## Hf3MnSe7 in R-3, rhombohedral
r2SCAN+rVV10 results
average volume per atom: 25.5 Å³/atom

## AcNbO4 in I41/a
r2SCAN+rVV10 results
average volume per atom: 15.1 Å³/atom

## CsRb2As2Cl9 in P-3m1
r2SCAN+rVV10 results
average volume per atom: 28.2 Å³/atom

## Ti6KO12 in C2/m, monoclinic
r2SCAN results
average volume per atom: 12.3 Å³/atom

## ZnCo2 in I4/mmm, tetragonal
r2SCAN results
average volume per atom: 11.6 Å³/atom

## Be7Mg4SiTe12 in P1, triclinic
HSEsol results
average volume per atom: 25.5 Å³/atom

## palladium ditelluride (PdTe2) in P-3m1, trigonal
r2SCAN results
average volume per atom: 25.1 Å³/atom
experimental value: volume 23.90 Å³/atom (113 K, diffraction)

## ScKTe2 in I4/mcm, tetragonal
r2SCAN results
average volume per atom: 35.8 Å³/atom